1. trigonal RbFeMo₂O₈ (P3̄m1): revPBE+D3 (remark: D3 may have made this false; in its own antiferromagnetic order) net magnetic moment μ 0.00 μB per atom
2. tetragonal Nb₅Ga₃ (I4/mcm): PET-OMat (a learned potential that was trained on PBE), at its own relaxed structure and not DFT's ΔE_f -0.32 eV/atom; vs expt.: formation enthalpy = -212 kJ/mol (powder, high-temperature direct synthesis calorimetry)
3. monoclinic KSi₂P₃ (C2/c): PBE+D3 cell volume per atom 22.0 A^3/atom; vs expt.: volume = 22.44 Å³/atom (296 K, diffraction)
4. orthorhombic Th₂S₃ (Pnma): optB86b-vdW theoretical energy band gap 0.00 eV
5. α-MnAs (P63/mmc): PBEsol unit cell dimension c 5.287 angstrom; vs expt.: a = 3.722, c = 5.699 Å (NiAs type, powder X-ray diffraction)
6. hexagonal Ba₄Ge₃S₉Cl₂ (P6₃): BEEF-vdW lattice parameter a 10.049 angstrom, unit cell dimension c 12.272 angstrom; vs expt.: a = 9.82, c = 12.054 Å (hexagonal)
7. trigonal SrMn₂As₂ (P3̄m1): optB88-vdW (remark: in its own antiferromagnetic order) net magnetic moment μ 0.00 μB per atom
8. V2GeC (P63/mmc): optB86b-vdW (remark: the same as without the splitting, since it is a metal in optB86b-vdW) ω_max(Γ) with LO-TO splitting 682 cm^-1
9. orthorhombic SrPbO₃ (Pnma), at the r2SCAN geometry: HSE06 with spin-orbit coupling theoretical smallest direct band-gap energy E_g,dir 1.36 eV; vs expt.: band gap = 1.76 eV (optical)
10. tetragonal HfAg (P4/nmm): OFR2 lattice parameter a 3.399 angstrom, unit cell dimension c 6.537 angstrom
11. monoclinic K₃YF₆ (P2₁/c): HSE06+D3 theoretical smallest direct band-gap energy E_g,dir 8.95 eV
12. matlockite-type BaClF (P4/nmm): PBEsol, at 300 K with vibrations, on the crystal relaxed again in that cell volume per atom 23.0 A^3/atom; vs expt.: volume = 23.25 Å³/atom (diffraction)
13. pyrite-type MnS₂: PBE lattice parameter a 5.987 angstrom; vs expt.: a = 6.101 Å (pyrite, 301 K, X-ray diffraction)
14. C15 LuFe₂: RPBE ΔE_f -0.14 eV/atom
15. hexagonal perovskite Ba₃MgSb₂O₉: r2SCANh electronic part of the relative permittivity (ε_el) 3.56
16. BeAlSiO4(OH) (P21/c): r2SCANh elastic stiffness coefficient c33 332 GPa, elastic stiffness coefficient c44 111 GPa, elastic stiffness coefficient c66 84.5 GPa
17. B2 CsBr: PBE0 G_iso 7.59 GPa, Young's modulus (isotropic average) 19.1 GPa, Poisson's ratio (polycrystalline average) 0.260, elastic stiffness coefficient c11 28.5 GPa, elastic stiffness coefficient c12 5.7 GPa, elastic stiffness coefficient c13 5.7 GPa; vs expt.: shear modulus = 8.8 GPa (cubic, 293 K, polycrystal average from single-crystal data), Young's modulus = 23 GPa (cubic, 293 K, polycrystalline average calculated from single-crystal elastic data), Poisson's ratio = 0.263 (CsCl type, single crystal, 286 K, Hill average of single-crystal constants, ultrasonic pulse), C11 = 30.63 GPa (CsCl type, single crystal, 298 K), C12 = 7.8 GPa (single crystal, 298 K, adiabatic)
18. tetragonal LaB₄ (P4/mbm): SCAN cell volume per atom 11.1 A^3/atom; vs expt.: volume = 11.21 Å³/atom (diffraction)
19. Heusler Mn₂VGa (Fm3̄m): PBE ΔE_f -0.21 eV/atom
20. tetragonal Mn2B (I4/mcm): vdW-DF3-opt2 spin magnetic moment of Mn 0.82 μ_B, spin magnetic moment of B 0.00 μ_B
21. orthorhombic BaEu₂ZnO₅ (Pnma): r2SCAN0 (remark: in its own antiferromagnetic order) net magnetic moment μ 0.00 μB per atom
22. ferroelectric LiNbO₃: revPBE cell volume per atom 11.2 A^3/atom; vs expt.: volume = 10.63 Å³/atom (293 K, diffraction)
23. antifluorite Be2B (Fm-3m): r2SCAN+D3 lattice parameter a 4.542 angstrom; vs expt.: a = 4.661 Å (fluorite type)
24. hashemite (BaCrO₄): r2SCANh lattice parameter a 9.081 angstrom, length of lattice vector b 5.528 angstrom, unit cell dimension c 7.323 angstrom; vs expt.: a = 9.103, b = 5.526, c = 7.337 Å (diffraction, on the paper's own axes)
25. Ag3VO4 (C2/c): LDA lattice parameter a 9.640 angstrom, length of lattice vector b 4.914 angstrom, unit cell dimension c 9.906 angstrom, unit-cell angle β 115.09 deg; vs expt.: a = 10.188, b = 4.975, c = 10.201 Å (single crystal, 153 K, single-crystal X-ray diffraction, on the paper's own axes)
26. B₂S₃-I: vdW-DF3-opt2 lattice parameter a 3.887 angstrom, length of lattice vector b 10.711 angstrom, unit cell dimension c 18.593 angstrom, unit-cell angle β 98.42 deg
27. EuMnO3 (Pnma): PBE+D3 ΔE_f -2.50 eV/atom
28. orthorhombic BiPS₄ (Ibca), lattice parameters and atomic positions from r2SCAN+rVV10: PBE0 theoretical energy band gap 2.95 eV
29. orthorhombic SmAlO₃ (Pnma): PBE+D3 G_iso 116 GPa, Young's modulus (isotropic average) 288 GPa, Poisson's ratio (polycrystalline average) 0.244, elastic stiffness coefficient c11 288 GPa, elastic stiffness coefficient c12 104 GPa, elastic stiffness coefficient c13 112 GPa; vs expt.: shear modulus = 123 GPa (perovskite, isotropic aggregate)
30. fluorite CaF₂: revTPSS ΔE_f -3.91 eV/atom; vs expt.: formation enthalpy = -1228 kJ/mol (fluorite, 298.15 K)
31. orthorhombic Li₂SiO₃ (Cmc2₁): HSE06+D3 cell volume per atom 9.4 A^3/atom; vs expt.: volume = 9.84 Å³/atom (diffraction)
32. tetragonal Na₃MoO₄Cl (P4/nmm): HSE06 ΔE_f -2.05 eV/atom